{"compound": "Cr3Au2Si6", "space_group": "Immm", "system": "(001) surface, another cut, no spin", "method": "r2SCAN", "workfunction [eV]": 4.94}
{"compound": "CsAlSi", "space_group": "P4/nmm, #129", "method": "r2SCAN+rVV10", "cell volume per atom [A^3/atom]": 28.0}
{"compound": "3R-MoS2", "space_group": "R3m", "method": "HSE06", "theoretical E_g^dir [eV]": 2.17}
{"compound": "(111)-oriented Os3Ge3As4 surface", "space_group": "Im-3m, #229", "method": "r2SCAN+rVV10", "surface energy per unit area [J/m^2]": 0.98}
{"compound": "(121)-oriented FeO surface", "space_group": "P-1, #2", "method": "r2SCAN+U+rVV10", "ionization potential [eV]": 4.10}
{"compound": "(114)-oriented Ni2CuSi surface", "space_group": "I4/mmm, #139", "system": "no spin", "method": "PBEsol", "surface energy per unit area [J/m^2]": 2.05}
{"compound": "KW5ReAsTe7", "space_group": "Pm, #6", "method": "r2SCAN", "net magnetization [μB per atom]": 0.00}
{"compound": "LaFe2AsN", "space_group": "Cmcm", "method": "r2SCAN", "heat of formation [eV/atom]": -0.80}
{"compound": "CuV2O6", "space_group": "Pbcn, #60", "method": "r2SCAN", "max. atomic moment [Bohr magnetons]": 0.66, "magnetic polarization J [T]": 0.00, "lowest energy among non-FM spin configurations, referenced to FM [meV per magnetic atom]": -6, "observed": "CuV2O6 (triclinic, P-1): ordered moment 0.7 μB (for Cu, 0 K, powder neutron diffraction with NMR extrapolation)"}
{"compound": "(211)-oriented TaCr2 surface", "space_group": "Fd-3m, #227", "system": "no spin", "method": "r2SCAN", "workfunction [eV]": 4.23}
{"compound": "MnGa(PO4)2", "space_group": "P-1, #2", "method": "r2SCAN+U", "ρ [g/cm^3]": 4.10, "formation energy with respect to competing phases [meV per atom]": 20}
{"compound": "Zr2Tc2C3", "space_group": "C2/m", "method": "r2SCAN", "ρ [g/cm^3]": 7.70, "formation energy with respect to competing phases [meV per atom]": 19, "atomisation energy per atom [eV/atom]": 7.27, "total density of states (TDOS) at E_F [per eV per atom]": 0.26}
{"compound": "BiSI", "space_group": "P-3m1, #164", "system": "compare: structure", "method": "PBEsol", "GGA-PBEsol atomic volume [A^3/atom]": 32.20, "E_form at the PBEsol level [eV/atom]": -0.403, "observed": "BiSI (Pnma): volume 29.62 Å³/atom (diffraction), formation enthalpy -121.2 kJ/mol (powder, 298 K, EMF with an ionic-liquid electrolyte)"}
{"compound": "Ba10Ni5Ta4O30", "space_group": "R-3m, #166", "method": "r2SCAN+U", "shear modulus of elasticity [GPa]": 34, "Young modulus [GPa]": 91}
{"compound": "(10-10)-oriented NaGaGeO4 surface", "space_group": "R3, #146", "method": "r2SCAN", "remark": "may be polar", "surface energy per unit area [J/m^2]": 1.18}
{"compound": "TaVB2", "space_group": "Cmcm, #63", "method": "r2SCAN", "B_0 [GPa]": 294}